Computed values

| Formula | Space group | System | Theory | Remark | Result | measured |
|---|---|---|---|---|---|---|
| Cs2AgAuTiS4 | C222, no. 21 | at a pressure of 0.5 GPa | r2SCAN | - | volume 27 Å³/atom | - |
| Ti2Cr | Cmcm, no. 63 | [010] axis strained uniaxially by -1.2% | PET-MAD-S 1.6 (machine-learned potential) | - | lowest optical phonon at the zone centre (negative if imaginary) 126.4 cm⁻¹ | - |
| ordered Na0.5Li1.5Te | P-4m2, no. 115 | - | PBEsol+D3 | - | lowest optical phonon at the zone centre (negative if imaginary) 65.39 cm⁻¹ | - |
| Na2In4I3Cl3 | C2 | - | r2SCANh | doubtful: it includes the strain energy of another functional's geometry | energy of mixing from NaIn2I3 and NaIn2Cl3 in the Immm structure -11.18 meV/atom | - |
| Rb2ScGaBr6 | R-3, no. 148 | - | WC | doubtful | mean electron mass 0.96 m_e | - |
| lutetium scandium oxide | P21/m, no. 11 | - | r2SCAN+rVV10 | - | mean electron mass 1.21 m_e | - |
| yttrium monoaluminate | P3m1, no. 156 | - | LDA | - | hole mass (harmonic mean over directions) 1.352 m_e | - |
| LuTl2InCl6 | R3, no. 146 | - | PBEsol | - | elastic Debye temperature 96.53 K | - |
| NbCu | P4/mmm, no. 123 | - | r2SCAN | - | volume 15 Å³/atom | - |
| Mg3SnO | Pm-3m, no. 221 | at the lattice parameters of Mg3GeO | r2SCAN | - | mean distance to the nearest neighbour 2.273 Å; mean distance from the Sn site to its 12 nearest neighbours 2.969 Å | - |
| Pt7Mg | Fm-3m | - | PET-OMat-S (machine-learned potential) | - | energy of formation -0.3 eV/atom | formation enthalpy -211.2 kJ/mol (powder, 298 K, solution calorimetry in liquid tin) |
| ordered In0.75Ga0.25P0.75As0.25 | Cm, no. 8 | (001) in-plane biaxial strain of +1.2% | LDA | doubtful: the gap is so narrow that the bands may be crossed or inverted | computed smallest direct gap 0.088 eV | - |